{"compound": "Nd₆Y₆B₅I₄₉", "space_group": "C2, no. 5", "method": "HSE06", "remark": "4f levels left out", "theoretical bandgap energy [eV]": 3.67}
{"compound": "BaTe2O7", "space_group": "P212121", "method": "HSE06", "theoretical bandgap energy [eV]": 3.15}
{"compound": "ordered In₀.₅Ga₀.₅N", "space_group": "P4̄m2, no. 115", "method": "HSE06", "theoretical bandgap energy [eV]": 1.11, "experiment": "In0.5Ga0.5N (alloy, wurtzite, P63mc): band gap 1.75 eV (film, 295 K, optical absorption)"}
{"compound": "BaAl3O(BO3)3", "space_group": "P213", "method": "HSE06", "theoretical bandgap energy [eV]": 6.25}